Calculated properties

Compound  Symmetry  System  Functional  Remark  Result  observed
TaTiN  P3m1  point defect P_N, 1-in-9 replacement  DFT (LDA)  -  electronic DOS in a window of about ±0.4 eV centered on the Fermi energy 0.402 states/eV per atom  -
ZrTiNbSb  I4/mmm  -  DFT-PBEsol  -  isotropic aggregate VP 5.325 km/s; polycrystalline shear wave velocity 2.894 km/s; elastic-constant Debye temperature TD 360.0 K  -
CaNi4Sn2  I4/mcm  (101) surface, 13.6 Å film  HSEsol  -  E_vac − EF 3.97 eV  -
KMnTe2  I-4m2  (100) surface, 6.4 Å film  DFT-PBEsol  -  electronic DOS in a window of about ±0.2 eV centered on the Fermi energy 0.409 states/eV per atom; largest local magnetic moment (spin contribution) 4.197 μB  -
Fe₂RuCaBa₂O₉  P3̄m1  -  SevenNet-0 (machine-learned potential)  -  V/N 13.0 A^3/atom  -
Sn₂GaTi₆  P31m  neutral point defect Ga_Sn, 27-atom supercell, referenced to the pure elements  DFT (r2SCAN)  -  formation enthalpy 0.09 eV  -
Ga₂NbTa₂  P4/mbm  (100)-oriented surface, film 10.3 angstroms in thickness  DFT (LDA)  doubtful: it includes the strain energy of another functional's geometry  γ_surf 2.99 J m⁻²  -
Mo3C2Si  P63/mmc  -  DFT-PBEsol  -  electronic DOS in a window of about ±0.4 eV centered on the Fermi energy 0.671 states/eV per atom  -
Ti₂HfZr₃Ge₂P  Amm2  -  PET-OMAD-S (machine-learned potential)  -  polycrystalline shear wave velocity 3.146 km/s; elastic-constant Debye temperature TD 399.6 K  -
orthorhombic MgSiN₂  Pna2₁  point defect As_Si, 1-in-8 replacement  DFT-PBEsol  -  net spin magnetisation per cell 1 μB; largest local magnetic moment (spin contribution) 0.243 μB  -
SnGa₃Cu₄Sr₂  P4̄m2  point defect Pd_Cu (site 3 of 3), 25% Pd substitution  PBEsol+SOC  -  electronic DOS in a window of about ±0.4 eV centered on the Fermi energy 0.472 states/eV per atom  -
MnFe3Co2  Cmmm  (010) surface, 17.9 Å film  PBEsol+DMFT  -  largest lasting magnetic moment of any d shell in the paramagnetic regime 2.834 μB; maximum short-time (τ = 0) d-shell moment 3.189 μB  -
SnIrBaGe  P4/nmm  (100)-oriented surface, film 4.2 angstroms in thickness  r2SCAN+D3(BJ)  -  theoretical VBM–CBM gap 0.00 eV  -
SnSrF₆  Fm3̄m  (001)-oriented surface, film 4.4 angstroms in thickness  DFT (LDA)  -  E_vac − E_CBM 3.50 eV  -
HgZnS2  -  (100) film, about 10 Å thick (on the ordered crystal's own axes)  DFT (r2SCAN)  -  theoretical VBM–CBM gap 1.59 eV  -
KICl₂  P6₃/mmc  (112̄0)-oriented surface, film 5.0 angstroms in thickness  DFT (r2SCAN)  -  theoretical smallest valence-to-conduction band gap at the same k-point 2.768 eV  -
AgMnSe2  R3m  (11-20) surface, 7.3 Å film  optPBE-vdW  not the ground state  net magnetic moment μ 1.00 μB per atom  -
NbHf₆C₇  R3̄m  neutral point defect Va_Hf (site 2 of 3), calculated in a cell of 42 atoms  DFT-PBEsol  -  electronic DOS in a window of about ±0.4 eV centered on the Fermi energy 0.288 states/eV per atom  -
RbTlS  R3m  neutral H interstitial, 36-atom cell, from the pure elements  DFT (r2SCAN)  -  formation enthalpy 1.41 eV  -
AuRh₂Zr₂  P4/mbm  -  r2SCAN+SOC  -  ΔEf -0.78 eV per atom  -
Ga₂In₂Se₅Te  P1  neutral point defect Va_Se (site 1 of 5), 30-atom supercell, referenced to the pure elements  PET-MAD-S 1.6+D3(BJ) (machine-learned potential)  -  formation enthalpy 1.07 eV  -
orthorhombic SiAs₂  -  sheet, 3-layer  HSE06+D3  -  theoretical VBM–CBM gap 1.76 eV  -
Al₄Ga₂P₃Sb₃  P4̄m2  neutral point defect Va_Al (site 1 of 2), 24-atom supercell, referenced to the pure elements  SCAN+rVV10  doubtful: it includes the strain energy of another functional's geometry  formation enthalpy 3.23 eV  -
L12 PtFe₃  Pm3̄m  -  DFT (LDA)  -  electronic DOS in a window of about ±0.4 eV centered on the Fermi energy 1.325 states/eV per atom; spin polarization ratio near the Fermi energy -32.97 %; largest local magnetic moment (spin contribution) 2.551 μB  ordered moment 2.7 μB (for Fe)